Computed values

GGA-PBE gives hexagonal Si3N4 (space group P6_3/m, hexagonal) (p = 20 GPa, P63 before relaxation) an atomic volume of 9.9 Å³ per atom. Experiment gives Si3N4 (P63/m) at ambient pressure a volume of 10.40 Å³/atom (295 K, diffraction).

MACE-MPA-0 (machine-learned potential) gives cubic PrAu2Cd intermetallic (space group Fm-3m, cubic) ((001)-plane biaxial strain: +2.25%) (remark: not the ground state) an E(ε) − E(0) of 4.754 meV/atom and an average in-plane normal stress (+ tensile, − compressive) of 1.500 GPa.

HSE gives trigonal Ge2Si (space group P3m1, trigonal) a computed minimum vertical band gap of 1.213 eV.

GGA-PBEsol gives an atomically thin sheet of WCrO6 (tungsten chromium oxide) (with the lattice vectors of WMoO6) (remark: doubtful) an electron affinity (EA) of 8.13 eV.

GGA-PBEsol predicts that trigonal Ta3Nb5N8 (tantalum niobium nitride) (space group P3m1, trigonal) (+0.5% strain applied along the [0001] axis) has an atomic volume of 10.7 Å³ per atom.

HSE predicts that tetragonal Nb4VN5 (niobium vanadium nitride) (space group I4/mmm, tetragonal) has a max. atomic spin moment ms of 1.540 Bohr magnetons.

DFT-LDA gives orthorhombic TiSi (titanium silicide) (space group Cmmm, orthorhombic) a lowest zone-center optical phonon frequency (negative if imaginary) of 147.1 cm-1.

r²SCAN gives monoclinic Nb2TiMoS8 (niobium titanium molybdenum sulfide) (space group Cm, monoclinic) a computed band gap Eg of 0.00 eV.

GGA-PBE gives cubic NbP (niobium phosphide) (space group Fm-3m, cubic) a ρ of 6.316 g/cm3, an average nearest-neighbour interatomic distance of 2.535 Å, a cell parameter a of 5.069 Å and a mean bond length between the P site and its 6 nearest neighbours of 2.535 Å. Experimentally, NbP (tetragonal, I41md) has a density of 6.5 g/cm³ (298 K).

SCAN gives cubic LiAg7 intermetallic (space group Fm-3m, cubic) an atomic volume of 16.8 Å³ per atom.

MACE-MPA-0 (machine-learned potential) gives hexagonal LaYH6O6 (space group P-6, hexagonal) (remark: doubtful: the cell is unstable against strain in DFT) a bulk modulus K of 68 GPa.

GGA-PBEsol gives B1 TiC ((111)-plane biaxial strain: +2%) a density of states at the Fermi energy of 0.156 states/eV per atom, an E(ε) − E(0) of 12.70 meV/atom and an average in-plane normal stress (+ tensile, − compressive) of 10.18 GPa.

HSE06@PBE gives tetragonal Cs2BaPbCl6 (cesium barium lead chloride) (space group P4/mmm, tetragonal) (P = 6 GPa) a computed band gap Eg of 2.85 eV.

r2SCAN+rVV10 predicts that monoclinic Pb3SSe2 (space group C2/m, monoclinic) (+3.6% biaxial strain parallel to (001), zero out-of-plane strain) has a computed minimum vertical band gap of 0.757 eV.

GGA-PBEsol predicts that cubic Ti6IrAu intermetallic (space group Pm-3, cubic) (+1.5% strain applied along the [001] axis) has a ρ of 8.944 g/cm3, an average nearest-neighbour interatomic distance of 2.544 Å, a distance from titanium to the closest atom in its first coordination shell of 2.441 Å, a longest Ti–neighbour distance in the first coordination sphere of 3.090 Å and a mean lateral strain ε_lat of -0.460 %.

SevenNet-0 (machine-learned potential) predicts that K2TaSbO6 (space group Fm-3m) has a G_VRH of 105.9 GPa, a Young's modulus E in the Hill approximation of 257.6 GPa, a Hill-averaged Poisson ratio of 0.216, a longitudinal sound velocity vl (polycrystalline) of 6.938 km s⁻¹, a vt (polycrystal) of 4.174 km s⁻¹ and a Debye temperature ΘD from the average sound velocity of 584.0 K.